Calculations on a two-dimensional (2D) nanosheet of molybdenum(VI) oxide-II in P2₁/m (2 monolayers) with HSEsol yield an EA of 6.44 eV. As measured, MoO3 (Pnma) has an electron affinity of 6.4 eV. Calculations on a (010) slab of BaSnO₂ in P2₁/c (10.9 Å thin film) with SevenNet-l3i5 (machine-learned potential) yield a γ_surf of 0.13 J/m^2. Calculations on a two-dimensional (2D) nanosheet of arsenic selenide in C2/m (2 monolayers) with PBE+D3(BJ) yield an EA of 4.41 eV. With PBE, we obtain for a two-dimensional (2D) nanosheet of vanadium(III) bromide an E_form of -1.02 eV per atom. Calculations on InGa₂B₃N₃P₃ in P31m with PET-MAD-S 1.6 (machine-learned potential) yield a G_H of 91.93 GPa, a Young's modulus (Voigt–Reuss–Hill average) of 230.0 GPa, an ω_max(Γ) of the simulation cell of 857.5 cm-1 and an energy of mixing ΔE_mix (reference states: InBNP and GaBNP, both in space group P3m1) of -3.758 meV per atom. With RPBE, we obtain for PdIr₃Co₆ in Pm (remark: doubtful: it includes the strain energy of another functional's geometry) an energy of mixing ΔE_mix (reference states: Ir₂Co₃ and Pd₂Co₃, both in space group R-3m) of 16.64 meV per atom. Calculations on a (10-10) slab of TiZr₂N₃ in P-3m1 (11.0 Å thin film) with AM05 yield a calculated electronic band gap of 0.00 eV. Calculations on N substituting for C (site 4 of 5) in TiSi4C5 in R3m (6.67% N) with mBJ (remark: doubtful) yield a total spin moment m_s of the cell of 1 μB and a maximum spin magnetic moment on a single atom of 0.280 μB. Calculations on Fe₆PtGe in P4/mmm with LDA yield an average DOS within approximately ±0.4 eV of the Fermi level of 1.081 states/eV per atom, an electron spin polarization in an energy window around E_F of -16.38 % and a maximum spin magnetic moment on a single atom of 2.438 μB. With BLYP, we obtain for a (11-20) slab of hcp elemental silver (7.2 Å thin film) (remark: doubtful: it includes the strain energy of another functional's geometry) a γ_surf of 0.40 J/m^2. Experimentally, Ag (Fm-3m) has a mean surface energy of 1.12 J/m² (polycrystal). With optB88-vdW, we obtain for a (111) slab of body-centered cubic niobium metal (12.3 Å thin film) a work function φ of 4.07 eV. As measured, the (111) surface of Nb (Im-3m) has a work function of 4.36 eV (bcc, single crystal, (111) face). With PBEsol, we obtain for a (010) slab of Fe₃PtPdNi in Amm2 (7.4 Å thin film) an average distance from each atom to its closest neighbor of 2.480 Å, a z_max − z_min of the slab's atomic positions of 5.678 Å and a min. internuclear distance of 2.438 Å. With PW91, we obtain for KAgBr₂ in P-3m1 (remark: without LO-TO splitting) a highest optical phonon frequency at Γ of 141 cm-1. Calculations on gallium niobate in C2/m with HSE06@PBE yield a calculated electronic band gap of 5.59 eV. With RPBE, we obtain for cubic gallium(III) arsenide a calculated widest DOS gap near the Fermi level E_F of 0.822 eV and a calculated energy gap between occupied and unoccupied states of 0.822 eV. When it is measured, the band gap is 1.42 eV (cubic, direct). With WC, we obtain for a (001) slab of ordered Zr₀.₅Ti₀.₅O₂ in P2/c (7.6 Å thin film) (remark: doubtful: it includes the strain energy of another functional's geometry) a γ_surf of 1.16 J/m^2. With MACE-MPA-0 (machine-learned potential), we obtain for In incorporated on the Pb sublattice in Ca₂Au₂Pb in P4/mbm (on 1 of 6 sublattice sites) a substitution energy of -0.08 eV. Calculations on InGaTe₅ in I-4 with vdW-DF-C09 yield a bulk modulus of 27 GPa. With PBE, we obtain for Co₃Au in Pm-3m a ρ of 12.19 g/cc, an average distance from each atom to its closest neighbor of 2.621 Å, a cell parameter a of 3.707 Å, a mean interatomic distance between gold and its 12 nearest neighbouring atoms of 2.621 Å and a mean interatomic distance between cobalt and its 12 nearest neighbouring atoms of 2.621 Å. Calculations on Ruddlesden-Popper barium orthostannate in I4/mmm with LDA yield an atomic volume of 15.8 Å³/atom. In the lab, it shows a volume of 16.17 Å³/atom (diffraction). With PBE, we obtain for Mg incorporated on the Sc sublattice (site 3 of 3) in ordered Sc₀.₅Al₀.₅N in Cm (on 1 of 6 sublattice sites) a total spin moment m_s of the cell of 0.998 μB and a maximum spin magnetic moment on a single atom of 0.261 μB. With PBE, we obtain for LiPd₂Sn in Fm-3m an atomic volume of 16.0 Å³/atom. When LiPd2Sn (Fm-3m) is measured, the volume is 15.36 Å³/atom (diffraction). With PET-MAD-S 1.6 (machine-learned potential), we obtain for VTaC₂ in R-3m an E_form of -0.65 eV per atom. Calculations on wulfenite (PbMoO4) in I41/a with PBEsol yield a mean clamped-ion dielectric constant of 5.502, a zero-frequency electronic refractive index (directional average) of 2.346 and an extraordinary minus ordinary refractive index of -0.107. Experiment gives PbMoO4 (I41/a) a refractive index of 2.26 (at 633 nm) and a size of the birefringence of 0.12 (wulfenite, single crystal, at 589 nm).